{"formula": "KInMo2O8", "sg": "P-3m1", "xc": "GGA-PBEsol", "cell volume per atom [Å^3/atom]": 17.8, "expt.": "KInMo2O8 (Pnma): volume = 15.81 Å³/atom (diffraction)"}
{"formula": "Cs2WO2S2", "sg": "C2/c", "xc": "GGA-PBEsol", "⟨ε_∞⟩": 3.336, "polarization-averaged long-wavelength refractive index": 1.826}
{"formula": "InB4N2As3", "sg": "R3m", "xc": "TASK", "density of electronic states g(E) within roughly 0.2 eV on either side of the Fermi level [states/eV per atom]": 0.116}
{"formula": "AuAg4Sn", "sg": "C2/m", "xc": "BEEF-vdW", "ΔH_f [eV atom⁻¹]": -0.03}
{"formula": "hexagonal CdS", "xc": "HISS", "computed lowest direct band-gap energy E_dir [eV]": 2.701, "expt.": "band gap = 2.5 eV"}
{"formula": "ScAgGa2", "sg": "P4/mmm", "xc": "rSCAN", "cell volume per atom [Å^3/atom]": 17.5}
{"formula": "TiIrRhIn", "sg": "I-4m2", "xc": "GGA-PBEsol", "density of electronic states g(E) within roughly 0.2 eV on either side of the Fermi level [states/eV per atom]": 0.301, "average band velocity magnitude at E_F [10⁵ m/s]": 6.320}
{"formula": "LaY2LuO6", "sg": "P3m1", "case": "-1.5% equibiaxial strain in (0001)", "xc": "WC", "cell volume per atom [Å^3/atom]": 13.7}
{"formula": "CuHg2BS4", "sg": "I-4", "xc": "PET-OMat-S (machine-learned potential)", "bulk modulus [GPa]": 70}
{"formula": "GaPS2TeSe", "sg": "P1", "xc": "SCAN+rVV10", "hole effective mass (harmonic mean over directions) [m_e]": 0.623}
{"formula": "Ti4TaAg3Al2", "sg": "P4mm", "xc": "r²SCAN", "ΔH_f [eV atom⁻¹]": -0.09}
{"formula": "Cu4Zr2Se3S3", "sg": "Cm", "case": "-1.5% biaxial strain in the (001) plane", "xc": "r²SCAN", "cell volume per atom [Å^3/atom]": 19.8}
{"formula": "Nb6PtGa", "sg": "Pm-3", "xc": "LDA", "density of electronic states g(E) within roughly 0.2 eV on either side of the Fermi level [states/eV per atom]": 1.467}
{"formula": "AuPd", "sg": "I41/amd", "case": "in the PtPd lattice", "xc": "TM", "remark": "doubtful", "average band velocity magnitude at E_F [10⁵ m/s]": 3.593}
{"formula": "CdGeTeO6", "sg": "P312", "xc": "r2SCAN+D3(BJ)", "remark": "doubtful: it includes the strain energy of another functional's geometry", "ΔH_f [eV atom⁻¹]": -1.53}
{"formula": "ZnHg6Te7", "sg": "R3m", "xc": "GGA-PBEsol", "lowest zone-centre optic mode frequency (negative when imaginary) [cm⁻¹]": 13.98}
{"formula": "Lu3As2Bi", "sg": "P-3m1", "xc": "r²SCAN", "lowest zone-centre optic mode frequency (negative when imaginary) [cm⁻¹]": 70.75}
{"formula": "MgCd2P2", "sg": "P-3m1", "xc": "MACE-MPA-0 (machine-learned potential)", "cell volume per atom [Å^3/atom]": 21.4}
{"formula": "Nb2WMo9", "sg": "Immm", "xc": "HSE06", "density of electronic states g(E) within roughly 0.4 eV on either side of the Fermi level [states/eV per atom]": 0.427, "highest Γ-point phonon frequency of the simulation cell [cm⁻¹]": 284.1}
{"formula": "Y3Ru2In", "sg": "P4/mmm", "xc": "HISS", "cell volume per atom [Å^3/atom]": 21.8}
{"formula": "ordered Zn0.5Cd0.25Hg0.25S0.75Se0.25", "sg": "Amm2", "xc": "MACE-MPA-0 (machine-learned potential)", "cell volume per atom [Å^3/atom]": 24.1}
{"formula": "AgBC4N4", "sg": "P-43m", "case": "-3% uniaxial strain parallel to [001]", "xc": "LDA", "cell volume per atom [Å^3/atom]": 17.9}
{"formula": "Ti2ZnAl3", "sg": "P63/mmc", "case": "in the Sc2ZnAl3 lattice", "xc": "HSE06", "density of electronic states g(E) within roughly 0.4 eV on either side of the Fermi level [states/eV per atom]": 0.481}
{"formula": "ordered In0.25Ga0.75P0.25As0.75", "sg": "R3m", "case": "+1% uniaxial strain parallel to [1-100]", "xc": "GGA-PBEsol", "remark": "without LO-TO splitting", "top zone-centre optical mode [cm⁻¹]": 325}